First-principles data

Within MACE-MPA-0 (machine-learned potential), Co2PdFe4 in I4mm is found to have an average volume per atom of 12.4 Å³/atom.

Within HSE12s, Fe<sub>4</sub>Co<sub>4</sub>SiGe<sub>3</sub> in Pm (remark: doubtful: the cells may be in different spin or electronic states, so their differences needn't come from the stated change) is found to have a DOS within ~0.4 eV of E<sub>F</sub> of 0.254 states/eV per atom and a spin polarization P close to the Fermi level of -18.23 %.

Within DFT (PBEsol), Mn<sub>2</sub>Fe<sub>3</sub>Zn<sub>4</sub> in P-3m1 (pressurized to 12 GPa) is found to have a net magnetic moment μ of 1.22 Bohr magnetons per atom.

Within HSE06 hybrid DFT, perovskite magnesium metagermanate is found to have a theoretical lowest direct band-gap energy E<sub>dir</sub> of 4.985 eV. In the lab, MgGeO3 (Pbca) shows an optical gap of 5.68 eV (polycrystal, 295 K, diffuse reflectance).